{"compound": "AuCd-type PtMo", "method": "AM05", "unit cell dimension a [Å]": 4.446, "lattice parameter b [Å]": 2.713, "c [Å]": 4.903, "measured": "a = 4.475, b = 2.729, c = 4.914 Å (on the paper's own axes)"}
{"compound": "Pd2In3", "space_group": "P-3m1", "method": "r2SCANh", "unit cell dimension a [Å]": 4.554, "c [Å]": 5.527, "measured": "a = 4.52, c = 5.49 Å (D5_13)"}
{"compound": "Al₆BeO₁₀", "space_group": "P2₁/c", "method": "AM05", "average volume per atom [A^3/atom]": 9}
{"compound": "rock-salt EuS", "method": "r2SCAN+rVV10, at 300 K with vibrations", "average volume per atom [A^3/atom]": 25, "measured": "volume 26.58 Å³/atom (diffraction)"}
{"compound": "Pd₃Gd", "space_group": "Pm3̄m", "method": "LDA", "average volume per atom [A^3/atom]": 16, "measured": "volume 16.98 Å³/atom (diffraction)"}
{"compound": "CaZn2", "space_group": "Imma", "method": "revPBE", "isotropic shear modulus [GPa]": 22.0, "isotropic modulus of elasticity E [GPa]": 55.8, "isotropic Poisson's ratio": 0.266, "second-order elastic constant C11 [GPa]": 90.0, "second-order elastic constant C12 [GPa]": 12.6, "second-order elastic constant C13 [GPa]": 30.8}
{"compound": "β-Mo₂Bi₂O₉", "method": "r²SCAN", "remark": "without LO-TO splitting", "ω_max(Γ) [cm-1]": 922}
{"compound": "1T-ZrSe₂", "space_group": "P3̄m1", "method": "r2SCANh", "remark": "the highest polar mode's", "TO(Γ) frequency [cm-1]": 254}